Calculated properties

When tetragonal zirconium dioxide is calculated with GW (G₀W₀@PBE), the calculated E_gap is 5.5 eV. Experiment gives it a band gap of 5.78 eV (tetragonal, direct).
We ran HSE06@PBE on zincblende zinc sulphide ((111)-plane biaxial strain: +0.5%) and found that its calculated E_gap is 3.3 eV. Experiment gives unstrained ZnS (zinc blende, F-43m) a band gap of 3.68 eV (direct, bulk).
We ran PBE0@PBE on an isolated sheet of InGaTe2 and found that its calculated E_gap is 2.7 eV.
We ran DFT (PBE) on PbSi4CGe4 (No. 160) and found that its calculated E_gap is 0.0 eV.
We ran B3LYP on CuAu-ordered Ga2PAs (P-4m2) and found that its calculated E_gap is 2.2 eV. Measurements on Ga2PAs (alloy, F-43m) find a band gap of 2.0 eV (300 K).
When Fe6CuNi (No. 123) is calculated with DFT (PBEsol), the calculated E_gap is 0.0 eV.
We ran rSCAN on RhCu2Al6 (No. 12) and found that its calculated E_gap is 0.0 eV.
We ran HSE06@PBE on Cs3PdF5 (No. 127) and found that its calculated E_gap is 4.5 eV.
When tetragonal palladium(II) oxide is calculated with AM05, the calculated E_gap is 0.0 eV. When it is measured, the optical gap is 0.8 eV (298 K, Kramers-Kronig analysis).
When AgAl (R-3m) (+2.4% biaxial strain in the (0001) plane, other dimensions held) is calculated with DFT (PBEsol), the calculated E_gap is 0.0 eV.
When InGaSSe (P-6m2) is calculated with PBE+D3(BJ), the calculated E_gap is 0.6 eV.
We ran DFT (LDA) on Al2PAs (P-4m2) (+5.4% shear strain between [100] and [001]) and found that its calculated E_gap is 1.0 eV.